Within PBEsol, Al1 La2 Mg1 (space group P4/mmm) is found to have a calculated electronic band gap of 0.00 eV.

Within HSE06, the Al1 Ni1 Yb1 (10-10) surface (space group P-62m) (film thickness 11.4 Å) is found to have a calculated electronic band gap of 0.00 eV.

Br6 Na1 Rb1 Te1 (space group P312) was studied in r2SCAN, where its calculated electronic band gap equals 2.92 eV.

Ag2 K1 O4 V1 (space group I-42m) was studied in HSE06, where its calculated electronic band gap equals 2.77 eV.

Within r2SCAN, Nb1 Pt1 Si1 (space group Pnma) is found to have a calculated electronic band gap of 0.00 eV.

Be1 Se2 (space group Pa-3) was studied in HSE06, where its calculated electronic band gap equals 1.66 eV.

Within r2SCAN, Pb4 S4 Se1 Sn1 (space group Cm) is found to have a calculated electronic band gap of 0.47 eV.

ordered HfBr2.5I0.5 (space group Amm2) was studied in HSE12s, where its calculated electronic band gap equals 0.58 eV.

Within r2SCAN+SOC, Nb4Pd8TlInGa2 (space group Fmmm) is found to have a calculated electronic band gap of 0.00 eV.

Experiment gives Ga0.4Al0.6N (alloy, wurtzite, P63mc) a band gap of 4.72 eV (film, 295 K, optical transmission). Within PBEsol, ordered Ga0.4Al0.6N (space group C2/m) is found to have a calculated electronic band gap of 2.40 eV.

Experimentally, bulk Sn (Fd-3m) has a band gap of 0 eV (at an unstated temperature). Within HSE06, the (11-20) surface of hcp Sn (space group P63/mmc) (10.1 Å film) is found to have a calculated electronic band gap of 0.00 eV.

A sheet of LiCdI3 (space group C2/m) (1 layer) was studied in r2SCAN+D3(BJ), where its calculated electronic band gap equals 3.53 eV.